{"formula": "rhombohedral In2ZnSiO6", "sg": "R-3", "case": "biaxially strained by +3% in the (0001) plane, cell otherwise fixed", "xc": "GGA-PBE", "effective mass of electrons [mₑ]": 0.18}
{"formula": "trigonal strontium aluminum zirconium oxide (SrAl2ZrO6)", "sg": "P-3m1", "xc": "GGA-PBE", "effective mass of electrons [mₑ]": 1.90}
{"formula": "InAlO3", "sg": "R3c", "xc": "r²SCAN", "effective mass of electrons [mₑ]": 0.30}
{"formula": "orthorhombic HfMnO2Br2", "sg": "Pmm2", "case": "ε_[010] = +3.6%, uniaxial", "xc": "rev-vdW-DF2", "remark": "doubtful", "effective mass of electrons [mₑ]": 3.85}
{"formula": "GaAlAsP", "sg": "Pm", "case": "-1.5% uniaxial strain along [010]", "xc": "GGA-PBEsol", "effective mass of electrons [mₑ]": 0.30}
{"formula": "monoclinic zirconium fluoride (ZrF4)", "sg": "P2/c", "xc": "rev-vdW-DF2", "remark": "doubtful: it relaxed to a cell whose proportions differ from the given one's by over 8%", "effective mass of electrons [mₑ]": 3.42}
{"formula": "WO3", "sg": "Pm-3m", "case": "-4.5% uniaxial strain along [001]", "xc": "GGA-PBE", "remark": "doubtful", "effective mass of electrons [mₑ]": 0.24, "expt.": "unstrained WO3 (P21/c): electron mass 0.9 m_e (298 K, approximate value)"}
{"formula": "cubic gallium arsenide (GaAs)", "sg": "F-43m", "case": "at the lattice parameters of GaP", "xc": "GGA-PBEsol", "effective mass of electrons [mₑ]": 0.29, "expt.": "unstrained GaAs (zincblende, F-43m): electron mass 0.068 m_e (300 K)"}
{"formula": "tetragonal scandium indium nitride (ScInN2)", "sg": "P4/mmm", "xc": "r²SCAN", "effective mass of electrons [mₑ]": 0.12}
{"formula": "cubic K2SeBr6", "sg": "Fm-3m", "xc": "GGA-PBEsol", "effective mass of electrons [mₑ]": 0.31}
{"formula": "BiSeI", "sg": "Pnma", "case": "+0.8% uniaxial strain along [010]", "xc": "DFT-LDA", "effective mass of electrons [mₑ]": 0.25}
{"formula": "orthorhombic lead zirconium tin oxide (Pb3ZrSn2O9)", "sg": "Pmm2", "xc": "GGA-PBE", "effective mass of electrons [mₑ]": 0.38}
{"formula": "alpha-GeS", "case": "biaxially strained by +3.6% in the (100) plane, cell otherwise fixed", "xc": "rev-vdW-DF2", "effective mass of electrons [mₑ]": 0.31}
{"formula": "orthorhombic hafnium titanium oxide (HfTiO4)", "sg": "Pmc21", "case": "(100) plane strained biaxially by -1.5%", "xc": "AM05", "effective mass of electrons [mₑ]": 1.44}
{"formula": "h-BN", "sg": "P63/mmc", "case": "+1.6% uniaxial strain along [11-20], other dimensions held", "xc": "GFN1-xTB (tight binding)", "effective mass of electrons [mₑ]": 0.72}
{"formula": "rock-salt SrSe", "sg": "Fm-3m", "xc": "PW91", "effective mass of electrons [mₑ]": 0.40}
{"formula": "cuprite Cu2O", "xc": "DFT-LDA", "effective mass of electrons [mₑ]": 0.96, "expt.": "electron mass 0.99 m_e (cuprite)"}
{"formula": "cubic silver bromide (AgBr)", "sg": "F-43m", "case": "(001) plane strained biaxially by +1.5%", "xc": "GFN1-xTB (tight binding)", "effective mass of electrons [mₑ]": 0.67, "expt.": "unstrained AgBr (phase not stated): electron mass 0.288 m_e (4.2 K)"}
{"formula": "rhombohedral scandium bismuth oxide (Sc3BiO6)", "sg": "R3", "xc": "TASK", "effective mass of electrons [mₑ]": 1.39}
{"formula": "hexagonal sodium lithium sulfide (NaLiS2)", "sg": "P63/mmc", "case": "(0001) plane strained biaxially by +1.5%", "xc": "GGA-PBEsol", "effective mass of electrons [mₑ]": 0.39}
{"formula": "rhombohedral magnesium zinc oxide (MgZn5O6)", "sg": "R3", "case": "(0001) plane strained biaxially by -1%", "xc": "GGA-PBEsol", "effective mass of electrons [mₑ]": 0.18}
{"formula": "monoclinic Sr2SeSO2", "sg": "Cc", "case": "(001) plane strained biaxially by +1%", "xc": "PBE+D4", "effective mass of electrons [mₑ]": 0.74}
{"formula": "MgZn4S4Se", "sg": "R3m", "case": "+0.75% uniaxial strain along [1-100]", "xc": "GGA-PBEsol", "effective mass of electrons [mₑ]": 0.16}
{"formula": "monoclinic MnNa3CPO7", "sg": "P21/m", "case": "uniaxial [001] strain of +2%, laterally clamped", "xc": "GGA-PBEsol", "effective mass of electrons [mₑ]": 0.53}
{"formula": "2H-GaP", "xc": "DFT-LDA", "effective mass of electrons [mₑ]": 0.17, "expt.": "GaP (F-43m): electron mass 0.25 m_e (n-type, cyclotron mass, B along [100], pulsed-field cyclotron resonance)"}
{"formula": "monoclinic Li5SbO5", "sg": "C2/m", "xc": "GLLB-SC", "effective mass of electrons [mₑ]": 0.63}
{"formula": "orthorhombic WPb3O5BrCl", "sg": "Cmcm", "case": "(010) plane strained biaxially by -2%", "xc": "r²SCAN", "remark": "doubtful", "effective mass of electrons [mₑ]": 1.61}
{"formula": "alpha-Rh2O3", "case": "(0001) plane strained biaxially by -0.8%", "xc": "GGA-PBEsol", "effective mass of electrons [mₑ]": 2.58}
{"formula": "hexagonal ZnPbSSe", "sg": "P63mc", "xc": "r²SCAN", "effective mass of electrons [mₑ]": 0.31}
{"formula": "cubic scandium fluoride (ScF3)", "sg": "Pm-3m", "xc": "r²SCAN", "remark": "doubtful", "effective mass of electrons [mₑ]": 1.65}
{"formula": "HfSi3O8", "sg": "C222", "xc": "r²SCAN", "effective mass of electrons [mₑ]": 1.92}
{"formula": "tetragonal GeSi3O8", "sg": "P-4", "xc": "GLLB-SC", "effective mass of electrons [mₑ]": 0.68}